DFT results

When RhHfLiSi [F-43m] is calculated with DFT-LDA, the mean atomic volume is 13.9 A^3/atom.

We ran HSE06 hybrid DFT on TiCu3 [Pmmn] and found that its mean atomic volume is 12.9 A^3/atom.

When Zr₂HfSc [Cmmm] is calculated with optB86b-vdW, the mean atomic volume is 22.4 A^3/atom.

When SnCdS₂ [P4/mmm] is calculated with HSE06 hybrid DFT, the mean atomic volume is 22.3 A^3/atom.

When HfGe₃Si₂N₈ [R3m] is calculated with PET-OMat-S (machine-learned potential), the mean atomic volume is 10.3 A^3/atom.

We ran vdW-DF3-opt1 on SnHfS₄ [Cm] and found that its mean atomic volume is 22.5 A^3/atom.

We ran r2SCAN meta-GGA on MgSc3N [Pm-3m] and found that its mean atomic volume is 18.4 A^3/atom.

Experiment gives Nb3Sn (Pm-3n) a volume of 18.33 Å³/atom (diffraction). We ran r2SCAN meta-GGA on cubic triniobium tin and found that its mean atomic volume is 18.7 A^3/atom.

When In2Ga2As3P [C2] is calculated with DFT (PBEsol), the mean atomic volume is 24.5 A^3/atom.

We ran DFT (PBEsol) on Hf2CrN3 [Immm] (-0.75% biaxial strain in the (001) plane) and found that its mean atomic volume is 10.5 A^3/atom.

We ran AM05 on SnAuIn [I4/mmm] and found that its mean atomic volume is 22.6 A^3/atom.

We ran r2SCAN+rVV10 on Ag₂Ni₃La [Cmmm] and found that its mean atomic volume is 16.5 A^3/atom.